At the GGA-PBE level, wurtzite cadmium telluride (space group P6₃mc) shows a computed smallest direct gap of 0.611 eV. Experimentally, CdTe (P63mc) has a band gap of 1.47 eV (film, UV-Vis absorption).
At the GGA-PBE level, Al₂As₂GaP (space group P3m1) (under uniaxial strain of +1% in the [0001] direction) shows a computed smallest direct gap of 1.167 eV.
According to GGA-PBE, O₆Pb₂SnZr (space group P4mm) ((110) in-plane biaxial strain of +0.5%) has a computed smallest direct gap of 2.562 eV.
At the HSE06 hybrid DFT level, CuRb₅Se₃ (space group P6̄2m) shows a computed smallest direct gap of 1.400 eV.